Compound & Symmetry & Theory & Result & experiment \\
\hline
Sc2IrGe2 & C2/m & DFT-r2SCAN & formation energy -0.95 eV/atom & - \\
Eu2CoAl4Ge2 & I4/mmm & DFT-r2SCAN & electrons per atom (filled shells, Eu 5d) 1.8; band centre from the Fermi level (filled shells, Eu 5d) -2.94 eV; electrons per atom (filled shells, Eu 4f) 6.8; band centre from the Fermi level (filled shells, Eu 4f) -0.41 eV; electrons per atom (filled shells, Co 3d) 8.1; band centre from the Fermi level (filled shells, Co 3d) -1.59 eV & - \\
Sr3MgSn3 & C2/m & DFT-r2SCAN & mean Bader basin volume (Sr) 22.7 Å³; mean Bader basin volume (Mg) 9.6 Å³; mean Bader basin volume (Sn) 50.5 Å³ & - \\
La3PSe2 & Immm & r²SCAN+rVV10 & states at the Fermi level 0.43 per eV per atom & - \\
Sc2PdAl & Fm-3m & DFT-r2SCAN & reflectance (450 nm) 38 %; reflectance (550 nm) 36 %; reflectance (633 nm) 35 %; reflectance (650 nm) 35 % & - \\
Li2BaPH & Cmcm & DFT-r2SCAN & mean Bader basin volume (Li) 3.6 Å³; mean Bader basin volume (Ba) 27.4 Å³; mean Bader basin volume (P) 40.4 Å³; mean Bader basin volume (H) 13.9 Å³ & - \\
Y4GaSeS2 & P2/m & DFT-r2SCAN & absorption of a small sphere in water (400 to 700 nm) 25 μm²/μm³; absorption of a small sphere in water (700 to 1350 nm) 10 μm²/μm³ & - \\
RuInSn & P4/nmm & DFT-r2SCAN & unscreened plasma energy of free electrons 3.99 eV; lowest plasmon 0.83 eV; interband onset 0.77 eV; width of clear window above plasmon 0.00 eV; sunlight absorbed by an opaque piece 55 %; daylight through a 10 nm film 31 % & - \\
Rb2K2PuO6 & C2/m & DFT-r2SCAN & nearest neighbours (Pu–O) 1.97 Å; nearest neighbours (K–O) 2.65 Å; nearest neighbours (Rb–O) 2.81 Å & - \\
Y6AuC3 & P21/m & DFT-r2SCAN & magnetisation 0.026 T; spin polarisation at Fermi level 9 % & - \\
Ta2Mn21C6 & Fmm2 & DFT-r2SCAN & field gradient Vzz (Ta) -1.96 ×10²¹ V/m²; field gradient's asymmetry (Ta) 0.02; quadrupole coupling size (Ta) 150 MHz; highest NQR line (Ta) 32.1 MHz & - \\
MoNiPt4 & P2/c & DFT-r2SCAN & states at Fermi level with spin-orbit coupling 0.71 per eV per atom & - \\
Zr5Fe4Co & P4/mmm & DFT-r2SCAN & largest spin moment within a sphere 1.45 μB & - \\
HfAuZn2 & F-43m & DFT-r2SCAN & mean Bader basin volume (Hf) 13.9 Å³; mean Bader basin volume (Au) 23.1 Å³; mean Bader basin volume (Zn) 14.8 Å³ & - \\
Ba2Zn3Sb2O2 & I4/mmm & DFT-r2SCAN & states at Fermi level with spin-orbit coupling 0.03 per eV per atom & - \\
white tin (Sn) & - & DFT-r2SCAN & shear modulus 25.4 GPa; Young's modulus 66.0 GPa; Poisson ratio 0.30; density 7.15 g/cm³; hydrostatic bulk modulus 54.1 GPa; universal anisotropy index 0.27 & shear modulus 20.6 GPa (β (tetragonal)), Young's modulus 49.9 GPa (β, 293 K), Poisson's ratio 0.36, density 7.3 g/cm³ (white tin, 293 K), bulk modulus 52 GPa (commercial purity) \\
V6IrPd & Pm-3 & DFT-r2SCAN & field gradient Vzz (V) -1.91 ×10²¹ V/m²; field gradient's asymmetry (V) 0.47; quadrupole coupling size (V) 2.41 MHz; highest NQR line (V) 0.504 MHz; field gradient Vzz (Ir) 0.00 ×10²¹ V/m²; field gradient Vzz (Pd) 0.00 ×10²¹ V/m² & - \\
Mn4CoGaN2 & P-6m2 & DFT-r2SCAN & volume 11.4 Å³/atom & - \\
GdPS & Pnma & DFT-r2SCAN & elastic constant (C11) 177 GPa; elastic constant (C12) 18.0 GPa; elastic constant (C13) 47.8 GPa; elastic constant (C22) 203 GPa; elastic constant (C23) 38.8 GPa; elastic constant (C33) 154 GPa & - \\
Cu2VO5 & Pnnm & DFT-r2SCAN & electron density of states mass 4.3 m_e; effective density of conduction states at 300 K 2.3e+20 per cm³; distance to the next conduction band of its spin 0.00 eV; hole mass 6.4 m_e; hole density of states mass 7.4 m_e; effective density of valence states at 300 K 5e+20 per cm³ & - \\
Ni3Pt2Cu & C2/m & DFT-r2SCAN & field gradient Vzz (Cu) 1.08 ×10²¹ V/m²; field gradient's asymmetry (Cu) 0.17; quadrupole coupling size (Cu) 5.76 MHz; highest NQR line (Cu) 2.89 MHz & - \\
MgZr2Ta & Pmmm & DFT-r2SCAN & mean Bader basin volume (Mg) 11.2 Å³; mean Bader basin volume (Zr) 22.5 Å³; mean Bader basin volume (Ta) 28.1 Å³ & - \\
Ba2Eu3Si7 & P-62m & DFT-r2SCAN & elastic constant (C11) 99.8 GPa; elastic constant (C12) 33.0 GPa; elastic constant (C13) 29.4 GPa; elastic constant (C33) 99.9 GPa; elastic constant (C44) 33.7 GPa & - \\
Ru2Pt & P-3m1 & DFT-r2SCAN & electrons per atom (filled shells, Ru 4d) 7.1; band centre from the Fermi level (filled shells, Ru 4d) -3.18 eV; electrons per atom (filled shells, Pt 5d) 8.9; band centre from the Fermi level (filled shells, Pt 5d) -3.98 eV & - \\